r2SCAN+SOC run on wolframite InTaO4, +1% uniaxial strain along [010] finished: cell volume per atom = 12 Å^3/atom [expt.: unstrained InTaO4 (P2/c): volume 11.98 Å³/atom (diffraction)]
DFT-LDA run on V2Mn (I4/mmm), -1% biaxial strain in the (110) plane finished: cell volume per atom = 12 Å^3/atom